Calculated properties

compound, symmetry, functional, calculated bandgap energy [eV], observed
NaSnP, R3m, HSE, 0.98, "NaSnP (P63mc): optical gap 0.95 eV (from a Tauc plot for an indirect gap, at an unstated temperature, by diffuse reflectance)"